Simulation summary

Cs2Na3LiF6 [C2] was studied in r2SCAN meta-GGA, where its mean atomic volume equals 16 A^3/atom. Within PBE0-1/3, LiO [#12] (-3.6% strain applied along the [010] axis) is found to have a computed electronic band gap of 6.6 eV. When unstrained LiO (P63/mmc) is measured, the optical gap is 3.0 eV (powder, 295 K, UV/Vis diffuse reflectance).